Calculated properties

rhombohedral LiAgTa2Se6 (R3)
functional: DFT (PBEsol)
remark: doubtful
mean electronic relative permittivity: 23.80
long-wavelength refractive index (mean over directions): 4.878

rutile VO2 (P42/mnm), +2% uniaxial strain along [110], other dimensions held
functional: hybrid DFT (HSE06)
largest spin moment on one atom: 0.894 μB
energy relative to the unstrained cell: 6.232 meV/atom
uniaxial stress, positive in tension: 9.957 GPa

TiPSe (Immm)
functional: DFT (PBEsol)
formation energy: -1.06 eV per atom

GaAlBP3 (Imm2)
functional: MACE-MPA-0 (machine-learned potential)
formation energy: -0.27 eV per atom

tetragonal BaTaRuAs2 (I-4m2)
functional: DFT (r2SCAN)
lattice constant a: 3.974 Å
lattice constant c: 14.18 Å
density: 8.444 g/cm³
mean distance to the nearest neighbour: 2.735 Å

La4Se3O4 (Amm2), -1.6% biaxial strain in the (010) plane
functional: hybrid DFT (HSE06)
theoretical smallest direct gap: 1.929 eV
measured: unstrained La4Se3O4 (Amm2): band gap = 1.9 eV (powder, diffuse reflectance)

trigonal Mo3SnS7Te (P3m1), under uniaxial strain of -0.5% in the [1-100] direction
functional: r2SCAN+D3(BJ)
volume: 19.8 Å³ per atom

monoclinic Sr2ThLi2Se5 (C2/m), at the lattice parameters of Sr2ThLi2S5
functional: DD-RSH-CAM
theoretical band gap: 1.89 eV

tetragonal Na2CdSiSe4 (I-42m)
functional: DFT (PBEsol)
lowest optical phonon at the zone centre (negative if imaginary): 53.67 cm⁻¹
mean electronic relative permittivity: 6.455
long-wavelength refractive index (mean over directions): 2.541
birefringence (extraordinary less ordinary index): 0.356

ReO3-type calcium zirconium hexafluoride
functional: DFT (PBEsol)
lowest optical phonon at the zone centre (negative if imaginary): 26.17 cm⁻¹
mean electronic relative permittivity: 1.983
long-wavelength refractive index (mean over directions): 1.408
birefringence (extraordinary less ordinary index): 0.000

tetragonal LaNiGa3 (I4mm)
functional: DFT (PBEsol)
density of states within about 0.2 eV of the Fermi level: 0.499 states/eV per atom
Drude plasma energy (mean over directions): 4.647 eV
Drude plasma energy (in the basal plane): 4.782 eV
Drude plasma energy (along c): 4.365 eV
resistivity times mean free path, ρλ (mean over directions): 13.20 10⁻¹⁶ Ω m²
resistivity times mean free path, ρλ (in the basal plane): 12.52 10⁻¹⁶ Ω m²

monoclinic WTlOBr4 (C2/m)
functional: r2SCAN+rVV10
density of states within about 0.2 eV of the Fermi level: 0.860 states/eV per atom

MgY2GeO6 (R-3)
functional: hybrid DFT (HSE06)
theoretical band gap: 6.81 eV

CsZnAs (Cmcm)
functional: hybrid DFT (HSE06)
highest zone-centre vibration of the computed cell: 226.8 cm⁻¹

cubic Mg3HgTe4 (P-43m), under uniaxial strain of +1.5% in the [001] direction
functional: PET-OMat-S (machine-learned potential)
remark: without LO-TO splitting
highest zone-center phonon frequency: 257 cm⁻¹

cubic Nb3As (Pm-3n)
functional: hybrid DFT (HSE06)
formation energy: -0.51 eV per atom

monoclinic Cu2CoSiS4 (Pc)
functional: DFT (PBEsol)
remark: not the ground state
volume: 17.0 Å³ per atom
measured: Cu2CoSiS4 (I-42m): volume = 17.87 Å³/atom (diffraction)

orthorhombic BeCd3Se2Te2 (Cmm2)
functional: DFT (LDA)
hole mass (harmonic mean over directions): 0.519 m_e

monoclinic K3Br2ClF6 (C2/m)
functional: hybrid DFT (HSE06)
theoretical band gap: 4.65 eV

trigonal TaNb2V2N5 (P3m1)
functional: DFT (PBEsol)
remark: without LO-TO splitting
highest zone-center phonon frequency: 646 cm⁻¹

BaPdInSn (R3m)
functional: hybrid DFT (HSE06)
remark: doubtful: it includes the strain energy of another functional's geometry
formation energy: -0.70 eV per atom

tetragonal Ti4Ru3Al (P4/mmm)
functional: DFT (PBEsol)
resistivity at 300 K: 58.8 μΩ cm

rhombohedral CsK2BiF6 (R3), P = 6 GPa
functional: DFT (PBEsol)
remark: without LO-TO splitting
highest zone-center phonon frequency: 445 cm⁻¹

rhombohedral BaRhAg2 (R3m)
functional: DFT (r2SCAN)
remark: doubtful: two programs disagree under PBEsol
mean distance to the nearest neighbour: 2.764 Å
lattice constant c: 16.12 Å